Relaxed structures from a DFT study of Ni on Sc's site in Sc2O3 (Ia-3)

They can include metastable forms and reference structures, such as a clean host or a free molecule. Learned potentials proposed many of the starting structures, and made any amorphous part.

A periodic cell (NiO96Sc63, charge +3), relaxed in r2SCAN:
160
Lattice="-9.8336 -9.8336 0 -9.8336 0 -9.8336 0 -9.8336 -9.8336" pbc="T T T"
O -11.183 -10.961 -18.822
O -13.808 -13.328 -18.383
O -16.052 -15.681 -18.268
Sc -12.651 -14.734 -17.202
Sc -11.979 -9.823 -17.196
Sc -14.774 -12.287 -16.852
Sc -9.806 -7.363 -16.87
O -8.544 -8.988 -16.258
O -15.673 -18.271 -16.054
O -16.057 -13.798 -16.126
O -10.79 -11.232 -16.102
O -13.483 -10.763 -16.143
O -13.813 -16.139 -16.05
O -18.278 -16.081 -15.703
O -13.372 -13.459 -15.692
O -11.224 -8.54 -15.745
Sc -12.296 -16.851 -14.75
Sc -14.753 -14.754 -14.759
Sc -12.302 -11.944 -14.761
Sc -9.836 -9.852 -14.769
Sc -9.829 -4.957 -14.765
Sc -9.844 -14.738 -14.748
Sc -17.208 -12.639 -14.707
Sc -4.9 -9.839 -14.726
Sc -7.369 -7.74 -14.741
O -13.339 -18.39 -13.794
O -16.151 -16.062 -13.827
O -11.236 -13.452 -13.816
O -8.452 -11.119 -13.819
O -13.365 -8.542 -13.812
O -10.782 -16.14 -13.461
O -15.698 -13.379 -13.458
O -13.81 -11.229 -13.468
O -8.902 -8.441 -13.504
O -10.783 -6.318 -13.461
O -13.472 -15.69 -13.362
O -18.396 -13.846 -13.353
O -8.555 -13.811 -13.354
O -11.124 -10.76 -13.391
O -6.203 -8.901 -13.366
Sc -14.743 -17.217 -12.649
Sc -9.841 -12.287 -12.64
Sc -16.854 -14.799 -12.311
Sc -11.952 -14.736 -12.302
Sc -2.84 -9.875 -12.276
Sc -12.63 -9.823 -12.302
Sc -7.733 -9.836 -12.291
Sc -11.954 -4.946 -12.279
Sc -14.712 -12.311 -11.977
Sc -9.876 -17.163 -11.912
Sc -4.949 -12.291 -11.928
Sc -9.83 -7.38 -11.948
O -8.559 -15.721 -11.221
O -13.453 -13.81 -11.226
O -16.081 -10.829 -11.195
O -6.217 -10.76 -11.215
O -11.122 -8.881 -11.224
O -8.544 -5.846 -11.213
O -11.129 -18.798 -11.095
O -10.778 -13.354 -11.117
O -8.904 -11.221 -11.12
O -13.805 -8.438 -11.113
O -3.962 -8.439 -11.121
O -5.851 -6.341 -11.124
O -10.734 -3.479 -11.116
O -11.262 -16.045 -10.774
O -16.092 -13.528 -10.796
O -6.319 -13.459 -10.762
O -13.365 -11.117 -10.782
O -3.561 -11.116 -10.753
O -8.441 -8.537 -10.785
O -11.213 -6.183 -10.757
O -18.776 -11.088 -10.381
Sc -12.32 -2.772 -9.865
Sc -7.396 -16.836 -9.787
Sc -9.855 -14.728 -9.823
Sc -4.925 -14.735 -9.83
Sc -12.294 -12.633 -9.821
Sc -16.947 -12.105 -9.78
Sc -7.392 -11.931 -9.822
Sc -14.71 -9.812 -9.845
Sc -9.834 -9.83 -9.827
Sc -4.954 -9.823 -9.811
Ni -0.188 -9.646 -9.805
Sc -12.274 -7.717 -9.822
Sc -2.532 -7.702 -9.824
Sc -7.375 -7.027 -9.824
Sc -4.874 -4.967 -9.836
Sc -9.813 -4.924 -9.834
O -8.681 -0.846 -8.957
O -8.454 -13.454 -8.883
O -11.235 -11.114 -8.871
O -16.134 -8.536 -8.926
O -6.327 -8.537 -8.861
O -13.354 -6.186 -8.899
O -3.52 -6.204 -8.862
O -8.41 -3.579 -8.858
O -0.914 -8.461 -8.617
O -8.912 -16.123 -8.535
O -13.837 -13.354 -8.542
O -15.704 -11.219 -8.498
O -5.873 -11.213 -8.523
O -10.769 -8.43 -8.528
O -8.899 -6.284 -8.534
O -11.133 -13.801 -8.431
O -8.556 -10.761 -8.427
O -13.46 -8.893 -8.436
O -3.641 -8.867 -8.424
O -6.202 -5.845 -8.439
O -11.129 -3.899 -8.442
Sc -9.837 -12.28 -7.705
Sc -4.942 -7.365 -7.684
Sc -14.723 -7.342 -7.747
Sc -9.875 -2.5 -7.749
Sc -7.732 -14.724 -7.368
Sc -11.927 -9.823 -7.358
Sc -2.809 -4.906 -7.357
Sc -7.048 -9.828 -7.347
Sc -16.743 -9.748 -7.339
Sc -7.714 -4.925 -7.347
Sc -9.832 -7.37 -7.006
Sc -4.897 -2.476 -6.984
O -13.451 -10.769 -6.295
O -1.279 -5.87 -6.325
O -11.126 -5.843 -6.322
O -6.204 -3.972 -6.291
O -8.898 -13.354 -6.174
O -10.747 -11.209 -6.158
O -8.555 -8.903 -6.245
O -5.869 -8.43 -6.165
O -3.979 -6.299 -6.186
O -8.909 -3.499 -6.22
O -6.303 -1.272 -5.852
O -6.351 -11.111 -5.809
O -11.208 -8.541 -5.817
O -8.44 -6.199 -5.838
O -3.514 -3.621 -5.836
Sc -12.3 -11.926 -4.923
Sc -9.84 -9.808 -4.859
Sc -4.928 -9.83 -4.902
Sc -7.381 -7.707 -4.888
Sc -2.465 -7.032 -4.922
Sc -4.92 -4.915 -4.895
Sc -7.379 -2.802 -4.906
O -6.304 -6.201 -3.957
O -1.398 -3.644 -3.987
O -8.434 -11.135 -3.69
O -8.884 -8.424 -3.55
O -5.865 -3.518 -3.616
O -3.979 -1.393 -3.611
O -11.127 -10.787 -3.471
O -6.219 -8.89 -3.456
O -3.624 -5.854 -3.505
Sc -9.929 -12.401 -2.877
Sc -4.907 -7.354 -2.785
Sc -7.038 -4.916 -2.45
Sc -7.692 -9.743 -2.391
O -3.612 -3.96 -1.382
O -5.876 -6.316 -1.266
O -8.666 -8.565 -0.789

A periodic cell (NiO96Sc63, charge -3), relaxed in r2SCAN:
160
Lattice="-9.8336 -9.8336 0 -9.8336 0 -9.8336 0 -9.8336 -9.8336" pbc="T T T"
O -11.406 -11.237 -18.556
O -13.835 -13.374 -18.37
O -16.042 -15.676 -18.244
Sc -12.644 -14.75 -17.213
Sc -11.927 -9.841 -17.238
Sc -14.727 -12.278 -16.853
Sc -9.79 -7.397 -16.878
O -16.018 -13.791 -16.127
O -13.458 -10.762 -16.124
O -8.526 -8.89 -16.087
O -15.682 -18.25 -16.023
O -13.805 -16.132 -16.024
O -10.746 -11.218 -15.985
O -18.249 -16.02 -15.661
O -13.339 -13.452 -15.682
O -11.202 -8.534 -15.64
Sc -14.763 -19.664 -14.762
Sc -17.211 -12.642 -14.752
Sc -12.277 -16.85 -14.723
Sc -14.739 -14.738 -14.739
Sc -9.831 -14.746 -14.747
Sc -12.277 -11.922 -14.747
Sc -9.83 -9.819 -14.744
Sc -7.368 -7.714 -14.742
O -13.376 -18.369 -13.831
O -16.131 -16.021 -13.799
O -11.217 -13.443 -13.811
O -8.428 -11.118 -13.796
O -13.357 -8.54 -13.809
O -10.76 -16.119 -13.456
O -15.684 -13.339 -13.451
O -13.805 -11.22 -13.454
O -10.774 -6.311 -13.459
O -18.374 -13.831 -13.375
O -8.544 -13.807 -13.355
O -6.208 -8.889 -13.351
O -8.886 -8.427 -13.438
O -13.454 -15.679 -13.342
O -11.116 -10.761 -13.33
Sc -14.748 -17.208 -12.641
Sc -9.829 -12.283 -12.642
Sc -16.855 -14.722 -12.277
Sc -11.923 -14.742 -12.283
Sc -12.644 -9.826 -12.289
Sc -7.723 -9.825 -12.288
Sc -2.804 -9.82 -12.292
Sc -11.956 -4.911 -12.295
Sc -9.798 -17.247 -11.905
Sc -14.746 -12.281 -11.919
Sc -4.916 -12.294 -11.947
Sc -9.833 -7.366 -11.938
O -11.229 -18.576 -11.415
O -18.548 -11.417 -11.255
O -8.542 -15.633 -11.183
O -13.453 -13.802 -11.221
O -15.977 -10.76 -11.229
O -6.209 -10.77 -11.234
O -11.117 -8.889 -11.224
O -8.542 -5.859 -11.234
O -10.773 -13.31 -11.118
O -8.895 -11.212 -11.118
O -4.038 -8.453 -11.126
O -13.796 -8.425 -11.125
O -5.858 -6.302 -11.121
O -10.795 -3.532 -11.133
O -11.253 -15.957 -10.757
O -16.124 -13.46 -10.755
O -6.318 -13.45 -10.769
O -13.33 -11.109 -10.767
O -3.534 -11.131 -10.79
O -8.438 -8.539 -10.764
O -11.237 -6.211 -10.783
Sc -2.402 -7.739 -9.885
Sc -7.463 -16.88 -9.765
Sc -4.938 -14.762 -9.835
Sc -14.745 -14.747 -9.831
Sc -9.839 -14.729 -9.826
Sc -12.294 -12.632 -9.83
Sc -17.26 -11.915 -9.82
Sc -7.371 -11.922 -9.833
Sc -14.757 -9.819 -9.829
Sc -9.833 -9.821 -9.832
Sc -4.9 -9.835 -9.837
Sc -12.294 -7.72 -9.832
Sc -7.372 -7.016 -9.832
Sc -9.843 -4.906 -9.842
Sc -12.29 -2.801 -9.813
Ni -9.478 -18.53 -9.608
O -8.435 -13.405 -8.89
O -11.224 -11.104 -8.898
O -16.092 -8.523 -8.883
O -6.32 -8.544 -8.902
O -13.362 -6.207 -8.894
O -3.528 -6.207 -8.904
O -8.451 -3.67 -8.918
O -8.899 -6.325 -8.551
O -8.932 -15.979 -8.461
O -13.814 -13.356 -8.543
O -15.635 -11.196 -8.544
O -5.857 -11.226 -8.54
O -10.768 -8.43 -8.546
O -1.059 -8.353 -8.461
O -11.132 -4.051 -8.463
O -11.132 -13.774 -8.426
O -8.545 -10.745 -8.441
O -13.443 -8.882 -8.433
O -3.654 -8.905 -8.447
O -6.21 -5.853 -8.441
O -8.47 -1.086 -8.31
Sc -9.862 -2.409 -7.755
Sc -9.833 -12.274 -7.727
Sc -14.755 -7.371 -7.718
Sc -4.903 -7.381 -7.747
Sc -7.724 -14.713 -7.366
Sc -16.905 -9.819 -7.423
Sc -11.943 -9.825 -7.374
Sc -7.018 -9.824 -7.373
Sc -7.746 -4.906 -7.387
Sc -2.808 -4.929 -7.383
Sc -9.833 -7.369 -7.021
Sc -4.93 -2.442 -7.031
O -13.463 -10.767 -6.316
O -8.551 -8.893 -6.331
O -11.123 -5.855 -6.302
O -1.293 -5.844 -6.305
O -6.215 -3.977 -6.321
O -8.899 -13.342 -6.207
O -10.789 -11.225 -6.217
O -5.853 -8.437 -6.216
O -3.983 -6.316 -6.212
O -8.907 -3.534 -6.209
O -6.302 -11.116 -5.857
O -11.238 -8.536 -5.864
O -8.442 -6.208 -5.859
O -3.537 -3.633 -5.861
O -6.312 -1.284 -5.853
Sc -12.3 -11.946 -4.917
Sc -9.848 -9.831 -4.91
Sc -4.91 -9.825 -4.917
Sc -7.387 -7.742 -4.913
Sc -2.449 -7.025 -4.926
Sc -4.929 -4.922 -4.923
Sc -0.005 -4.921 -4.924
Sc -7.388 -2.805 -4.937
O -8.474 -11.139 -4.074
O -6.327 -6.21 -3.979
O -1.416 -3.649 -3.996
O -8.904 -8.453 -3.675
O -4 -1.407 -3.652
O -5.864 -3.53 -3.636
O -11.137 -10.789 -3.539
O -6.199 -8.908 -3.549
O -3.642 -5.859 -3.531
Sc -9.823 -12.289 -2.804
Sc -4.944 -7.38 -2.801
Sc -7.72 -9.912 -2.465
Sc -7.028 -4.927 -2.437
O -3.655 -3.995 -1.406
O -5.852 -6.302 -1.289
O -8.21 -8.539 -1.117

A periodic cell (NiO96Sc63, charge -2, atomic moments summing to 1 μB), relaxed in r2SCAN:
160
Lattice="-9.8336 -9.8336 0 -9.8336 0 -9.8336 0 -9.8336 -9.8336" pbc="T T T"
Ni -19.177 -19.113 -19.172
O -11.394 -11.223 -18.566
O -13.827 -13.371 -18.375
O -16.034 -15.684 -18.262
Sc -12.64 -14.746 -17.214
Sc -11.939 -9.837 -17.233
Sc -14.731 -12.282 -16.856
Sc -9.813 -7.402 -16.868
O -16.027 -13.805 -16.14
O -13.461 -10.763 -16.124
O -8.527 -8.899 -16.096
O -15.681 -18.258 -16.033
O -13.804 -16.136 -16.03
O -10.746 -11.22 -15.993
O -18.259 -16.034 -15.685
O -13.344 -13.454 -15.685
O -11.203 -8.537 -15.651
Sc -9.831 -14.739 -14.756
Sc -17.211 -12.644 -14.754
Sc -12.282 -16.853 -14.735
Sc -14.741 -14.741 -14.744
Sc -12.28 -11.926 -14.748
Sc -14.752 -9.832 -14.745
Sc -9.83 -9.825 -14.742
Sc -7.369 -7.721 -14.744
O -13.365 -18.372 -13.824
O -16.134 -16.027 -13.806
O -11.222 -13.452 -13.807
O -8.429 -11.12 -13.795
O -13.358 -8.543 -13.81
O -10.76 -16.127 -13.462
O -15.682 -13.343 -13.457
O -13.805 -11.223 -13.453
O -10.772 -6.312 -13.461
O -18.372 -13.829 -13.376
O -8.543 -13.81 -13.357
O -6.204 -8.891 -13.355
O -8.884 -8.429 -13.442
O -13.453 -15.683 -13.348
O -11.116 -10.767 -13.334
Sc -14.746 -17.209 -12.642
Sc -9.828 -12.287 -12.642
Sc -16.853 -14.729 -12.284
Sc -11.924 -14.748 -12.282
Sc -12.64 -9.829 -12.289
Sc -7.721 -9.828 -12.287
Sc -2.784 -9.816 -12.281
Sc -11.947 -4.91 -12.294
Sc -9.832 -17.24 -11.943
Sc -14.746 -12.281 -11.927
Sc -4.91 -12.291 -11.948
Sc -9.83 -7.366 -11.938
O -11.202 -18.579 -11.358
O -8.537 -15.668 -11.208
O -13.45 -13.807 -11.224
O -18.562 -11.397 -11.24
O -6.209 -10.775 -11.231
O -15.987 -10.747 -11.226
O -11.114 -8.89 -11.224
O -8.539 -5.854 -11.232
O -10.764 -13.335 -11.118
O -8.893 -11.22 -11.116
O -4.028 -8.452 -11.125
O -13.796 -8.43 -11.122
O -5.854 -6.302 -11.123
O -10.787 -3.527 -11.131
O -11.221 -15.996 -10.751
O -16.124 -13.458 -10.763
O -6.314 -13.459 -10.773
O -13.332 -11.117 -10.767
O -3.529 -11.125 -10.788
O -8.436 -8.54 -10.764
O -11.227 -6.206 -10.778
Sc -2.43 -7.751 -9.867
Sc -7.398 -16.876 -9.815
Sc -14.744 -14.749 -9.833
Sc -9.826 -14.745 -9.833
Sc -12.287 -12.641 -9.83
Sc -17.241 -11.924 -9.843
Sc -7.369 -11.936 -9.832
Sc -14.742 -9.831 -9.828
Sc -9.829 -9.828 -9.831
Sc -4.907 -9.837 -9.838
Sc -12.286 -7.72 -9.833
Sc -7.371 -7.015 -9.832
Sc -9.836 -4.9 -9.842
Sc -12.286 -2.793 -9.819
O -8.431 -13.442 -8.89
O -11.221 -11.114 -8.896
O -16.094 -8.529 -8.896
O -6.321 -8.544 -8.897
O -13.354 -6.206 -8.895
O -3.526 -6.207 -8.905
O -8.447 -3.635 -8.901
O -8.902 -16.097 -8.531
O -13.809 -13.354 -8.545
O -15.663 -11.204 -8.538
O -5.856 -11.229 -8.543
O -10.763 -8.435 -8.545
O -1.03 -8.375 -8.494
O -8.895 -6.311 -8.549
O -11.122 -4.033 -8.457
O -11.121 -13.796 -8.433
O -8.542 -10.764 -8.439
O -13.441 -8.886 -8.433
O -3.656 -8.902 -8.445
O -6.207 -5.849 -8.441
O -8.524 -0.98 -8.396
Sc -9.871 -2.411 -7.761
Sc -9.83 -12.287 -7.725
Sc -14.742 -7.371 -7.723
Sc -4.91 -7.378 -7.739
Sc -7.722 -14.744 -7.375
Sc -16.873 -9.814 -7.403
Sc -11.937 -9.829 -7.372
Sc -7.018 -9.829 -7.373
Sc -7.74 -4.901 -7.383
Sc -2.806 -4.929 -7.383
Sc -9.829 -7.367 -7.023
Sc -4.924 -2.448 -7.029
O -13.46 -10.77 -6.315
O -8.546 -8.891 -6.324
O -11.121 -5.853 -6.305
O -1.287 -5.853 -6.313
O -6.21 -3.975 -6.316
O -8.894 -13.356 -6.211
O -10.778 -11.229 -6.213
O -5.853 -8.439 -6.208
O -3.979 -6.314 -6.211
O -8.904 -3.518 -6.212
O -6.303 -11.123 -5.86
O -11.231 -8.538 -5.861
O -8.439 -6.202 -5.856
O -3.529 -3.632 -5.862
O -6.312 -1.284 -5.855
Sc -12.293 -11.944 -4.914
Sc -14.751 -9.833 -4.92
Sc -9.838 -9.836 -4.913
Sc -7.38 -7.737 -4.911
Sc -2.451 -7.026 -4.923
Sc -4.92 -4.919 -4.921
Sc -0.002 -4.92 -4.923
Sc -7.383 -2.804 -4.93
O -8.456 -11.126 -4.051
O -6.316 -6.209 -3.979
O -1.406 -3.645 -3.995
O -8.902 -8.448 -3.654
O -5.859 -3.526 -3.635
O -3.988 -1.401 -3.645
O -11.126 -10.782 -3.534
O -6.209 -8.904 -3.532
O -3.635 -5.86 -3.529
Sc -9.817 -12.287 -2.803
Sc -4.931 -7.384 -2.808
Sc -7.026 -4.923 -2.451
Sc -7.747 -9.88 -2.436
O -3.647 -3.99 -1.407
O -5.851 -6.31 -1.288
O -8.343 -8.528 -1.023
Sc -4.92 -4.919 -0.003

A periodic cell (NiO96Sc63, atomic moments summing to 1 μB), relaxed in r2SCAN:
160
Lattice="-9.8336 -9.8336 0 -9.8336 0 -9.8336 0 -9.8336 -9.8336" pbc="T T T"
O -11.11 -11.074 -18.836
O -13.804 -13.341 -18.387
O -16.049 -15.69 -18.274
Sc -11.898 -9.858 -17.258
Sc -12.641 -14.737 -17.212
Sc -14.754 -12.289 -16.859
Sc -9.81 -7.39 -16.887
O -13.455 -10.77 -16.164
O -16.047 -13.806 -16.14
O -10.775 -11.235 -16.069
O -8.54 -8.888 -16.141
O -15.683 -18.267 -16.036
O -13.812 -16.137 -16.041
O -11.227 -8.547 -15.75
O -18.277 -16.044 -15.698
O -13.364 -13.46 -15.691
Sc -14.758 -14.75 -14.751
Sc -12.296 -11.937 -14.766
Sc -9.834 -9.835 -14.77
Sc -7.374 -7.725 -14.75
Sc -12.296 -16.853 -14.749
Sc -17.215 -12.636 -14.732
O -13.359 -18.377 -13.811
O -16.153 -16.035 -13.809
O -11.23 -13.457 -13.82
O -8.444 -11.123 -13.822
O -13.35 -8.548 -13.82
O -10.782 -16.141 -13.459
O -15.695 -13.355 -13.458
O -13.816 -11.231 -13.466
O -8.902 -8.447 -13.468
O -10.771 -6.316 -13.469
O -13.469 -15.687 -13.357
O -11.125 -10.765 -13.376
O -6.211 -8.896 -13.357
O -18.39 -13.802 -13.339
O -8.546 -13.815 -13.349
Sc -9.837 -12.288 -12.653
Sc -14.755 -17.208 -12.643
Sc -16.862 -14.745 -12.283
Sc -11.947 -14.744 -12.296
Sc -12.644 -9.837 -12.297
Sc -7.73 -9.839 -12.296
Sc -2.806 -9.834 -12.285
Sc -11.937 -4.925 -12.293
Sc -9.876 -17.227 -11.916
Sc -14.766 -12.287 -11.936
Sc -4.916 -12.297 -11.942
Sc -9.831 -7.379 -11.942
O -11.15 -18.72 -11.249
O -8.543 -15.723 -11.224
O -13.469 -13.806 -11.23
O -16.071 -10.765 -11.218
O -6.206 -10.776 -11.229
O -11.121 -8.899 -11.229
O -8.546 -5.86 -11.222
O -10.773 -13.351 -11.128
O -8.899 -11.23 -11.125
O -13.805 -8.441 -11.124
O -3.992 -8.443 -11.121
O -5.857 -6.307 -11.121
O -10.764 -3.537 -11.121
O -18.832 -11.125 -11.038
O -11.239 -16.029 -10.766
O -16.153 -13.452 -10.768
O -6.311 -13.466 -10.771
O -13.365 -11.121 -10.776
O -3.528 -11.125 -10.765
O -8.435 -8.548 -10.773
O -11.224 -6.21 -10.771
Sc -2.441 -7.762 -9.855
Sc -12.271 -2.792 -9.854
Sc -7.396 -16.876 -9.813
Sc -9.834 -14.745 -9.843
Sc -12.296 -12.642 -9.835
Sc -17.226 -11.905 -9.812
Sc -7.378 -11.94 -9.834
Sc -14.747 -9.83 -9.833
Sc -9.834 -9.834 -9.833
Sc -4.92 -9.837 -9.834
Sc -12.289 -7.727 -9.832
Sc -7.371 -7.025 -9.832
Sc -9.832 -4.922 -9.823
Sc -4.917 -4.917 -9.833
O -8.443 -13.458 -8.895
O -11.232 -11.119 -8.894
O -16.139 -8.543 -8.901
O -6.302 -8.546 -8.891
O -13.356 -6.201 -8.896
O -3.514 -6.215 -8.899
O -8.427 -3.638 -8.901
O -0.835 -8.543 -8.628
O -8.903 -16.131 -8.546
O -13.81 -13.361 -8.546
O -15.675 -11.224 -8.545
O -5.862 -11.226 -8.543
O -10.768 -8.437 -8.542
O -8.893 -6.316 -8.539
O -11.12 -13.808 -8.444
O -8.546 -10.769 -8.438
O -13.461 -8.892 -8.438
O -3.596 -8.903 -8.449
O -6.198 -5.861 -8.436
O -11.124 -3.944 -8.443
O -8.517 -0.948 -8.417
Sc -9.791 -2.441 -7.75
Sc -9.836 -12.288 -7.724
Sc -14.751 -7.37 -7.724
Sc -4.901 -7.38 -7.731
Sc -7.73 -14.742 -7.373
Sc -16.861 -9.833 -7.381
Sc -11.937 -9.828 -7.37
Sc -7.023 -9.831 -7.37
Sc -7.72 -4.924 -7.37
Sc -2.805 -4.922 -7.383
Sc -9.829 -7.379 -7.013
Sc -4.912 -2.459 -7.023
O -13.456 -10.771 -6.309
O -8.542 -8.902 -6.291
O -11.12 -5.852 -6.317
O -1.277 -5.866 -6.327
O -6.198 -3.981 -6.31
O -8.896 -13.351 -6.198
O -10.765 -11.22 -6.199
O -5.851 -8.436 -6.2
O -3.972 -6.313 -6.209
O -8.885 -3.526 -6.208
O -3.514 -3.632 -5.858
O -6.308 -1.29 -5.855
O -6.317 -11.119 -5.847
O -11.223 -8.544 -5.844
O -8.437 -6.21 -5.847
Sc -12.293 -11.942 -4.916
Sc -9.833 -9.832 -4.897
Sc -4.917 -9.834 -4.917
Sc -7.371 -7.731 -4.901
Sc -2.452 -7.032 -4.934
Sc -9.834 -4.917 -4.917
Sc -4.909 -4.918 -4.915
Sc 0 -4.917 -4.917
Sc -7.371 -2.814 -4.917
Sc -4.917 0 -4.917
O -6.303 -6.207 -3.976
O -1.39 -3.623 -3.969
O -8.44 -11.12 -3.917
O -8.892 -8.432 -3.598
O -5.855 -3.53 -3.625
O -3.985 -1.4 -3.631
O -11.127 -10.779 -3.525
O -6.211 -8.897 -3.503
O -3.62 -5.861 -3.527
Sc -9.857 -12.277 -2.78
Sc -4.912 -7.378 -2.808
Sc -7.026 -4.93 -2.455
Sc -7.769 -9.809 -2.409
O -3.618 -3.978 -1.393
O -5.863 -6.327 -1.28
O -8.557 -8.594 -0.831
Sc -4.917 -4.917 0
Ni 0 0 0

A periodic cell (NiO48Sc31, charge -2, atomic moments summing to 1 μB), relaxed in r2SCAN:
80
Lattice="0 0 -9.8336 0 9.8336 0 9.8336 0 0" pbc="T T T"
Sc 7.384 7.035 -9.819
Sc 2.409 7.763 -9.819
O 3.528 1.292 -8.891
O 6.31 3.613 -8.908
O 1.39 6.186 -8.905
O 8.335 8.473 -8.795
O 8.867 1.41 -8.544
O 0.943 3.522 -8.547
O 5.845 6.288 -8.539
O 4.013 8.447 -8.547
O 6.197 0.93 -8.446
O 3.639 3.983 -8.433
O 8.54 5.808 -8.449
O 1.343 8.796 -8.328
Sc 9.819 7.407 -7.75
Sc 4.921 2.447 -7.74
Sc 2.097 4.915 -7.388
Sc 7.024 4.898 -7.391
Sc 2.795 9.819 -7.39
Sc 7.748 9.825 -7.416
Sc 9.824 2.43 -7.053
Sc 4.93 7.387 -7.026
O 1.29 0.946 -6.312
O 8.543 3.969 -6.31
O 3.628 5.857 -6.314
O 6.21 8.899 -6.301
O 3.984 1.401 -6.202
O 5.856 3.519 -6.205
O 0.93 6.296 -6.212
O 8.901 8.438 -6.18
O 1.395 3.629 -5.861
O 6.314 6.2 -5.859
O 3.536 8.538 -5.851
O 8.445 1.29 -5.839
Sc 4.915 -0.001 -4.919
Sc 9.832 0 -4.92
Sc 2.449 2.099 -4.923
Sc 7.391 2.806 -4.906
Sc 4.915 4.916 -4.919
Sc 9.832 4.917 -4.92
Sc 2.44 7.027 -4.932
Sc 7.381 7.733 -4.916
O 6.295 1.294 -3.988
O 3.516 3.632 -3.98
O 8.436 6.204 -3.977
O 1.385 8.544 -3.999
O 0.93 1.394 -3.658
O 8.902 3.537 -3.626
O 3.975 6.314 -3.635
O 5.848 8.432 -3.636
O 3.62 0.934 -3.537
O 6.203 3.976 -3.524
O 1.288 5.863 -3.528
O 8.541 8.886 -3.527
Sc 4.901 2.446 -2.813
Sc 0.008 7.402 -2.784
Sc 7.733 4.917 -2.451
Sc 2.083 0.007 -2.422
Sc 7.037 0.014 -2.448
Sc 2.809 4.936 -2.447
Sc 0.013 2.427 -2.089
Sc 4.91 7.385 -2.1
O 8.488 1.037 -1.511
O 1.293 4.025 -1.39
O 6.193 5.85 -1.405
O 3.636 8.903 -1.391
O 5.818 1.386 -1.293
O 3.985 3.544 -1.3
O 8.888 6.311 -1.291
O 0.964 8.423 -1.294
O 1.496 1.36 -1.044
O 8.442 3.647 -0.934
O 3.521 6.22 -0.93
O 6.302 8.541 -0.948
Ni 0 0.001 -0.002
Sc 4.916 0.001 -0.002
Sc 7.422 2.07 -0.02
Sc 2.447 2.799 -0.019
Sc 0 4.917 -0.003
Sc 4.915 4.916 -0.003

A periodic cell (NiO48Sc31, charge -1, net moment 2 μB), relaxed in HSE06:
80
Lattice="0 0 -9.8336 0 9.8336 0 9.8336 0 0" pbc="T T T"
Sc 7.41 2.076 -9.83
Sc 7.392 7.036 -9.832
O 3.535 1.294 -8.893
O 6.304 3.62 -8.897
O 1.386 6.207 -8.902
O 8.429 8.529 -8.885
O 6.205 0.933 -8.45
O 8.883 1.4 -8.532
O 0.942 3.535 -8.542
O 8.54 5.848 -8.451
O 5.857 6.305 -8.544
O 3.983 8.45 -8.543
O 3.626 3.976 -8.445
O 1.304 8.882 -8.434
Sc 0.002 7.41 -7.761
Sc 4.921 2.456 -7.733
Sc 2.099 4.92 -7.38
Sc 7.023 4.913 -7.386
Sc 2.794 9.829 -7.394
Sc 7.756 9.83 -7.413
Sc 9.826 2.443 -7.041
Sc 4.917 7.381 -7.026
O 1.292 0.944 -6.3
O 8.54 3.976 -6.306
O 3.624 5.857 -6.307
O 6.21 8.893 -6.31
O 3.976 1.391 -6.208
O 5.856 3.529 -6.209
O 0.939 6.307 -6.214
O 8.898 8.447 -6.21
O 8.45 1.292 -5.851
O 1.39 3.627 -5.858
O 6.304 6.207 -5.861
O 3.528 8.542 -5.86
Sc 0 -0.001 -4.918
Sc 4.917 0.001 -4.919
Sc 2.455 2.101 -4.914
Sc 7.381 2.808 -4.919
Sc -0.001 4.916 -4.919
Sc 4.916 4.917 -4.92
Sc 2.45 7.024 -4.921
Sc 7.376 7.733 -4.923
O 6.304 1.292 -3.978
O 3.529 3.626 -3.977
O 8.441 6.206 -3.982
O 1.383 8.54 -3.987
O 0.933 1.387 -3.628
O 8.892 3.526 -3.625
O 3.974 6.303 -3.628
O 5.854 8.442 -3.63
O 3.621 0.94 -3.529
O 6.207 3.976 -3.531
O 1.292 5.858 -3.532
O 8.538 8.89 -3.538
Sc 4.915 2.45 -2.812
Sc 0.003 7.391 -2.799
Sc 2.806 4.918 -2.453
Sc 7.733 4.914 -2.458
Sc 2.074 0.005 -2.426
Sc 7.037 0.004 -2.444
Sc 9.828 2.424 -2.078
Sc 4.912 7.378 -2.104
O 8.527 0.952 -1.405
O 1.291 3.985 -1.385
O 6.205 5.855 -1.394
O 3.624 8.899 -1.389
O 5.848 1.383 -1.294
O 3.975 3.529 -1.295
O 8.89 6.298 -1.297
O 0.95 8.432 -1.307
O 1.401 1.304 -0.954
O 8.445 3.626 -0.937
O 3.526 6.211 -0.942
O 6.297 8.539 -0.945
Sc 4.915 -0.001 -0.003
Ni 9.832 0 -0.002
Sc 2.439 2.796 -0.008
Sc 4.916 4.917 -0.002
Sc 9.831 4.916 -0.002
Sc 2.422 7.757 -0.007
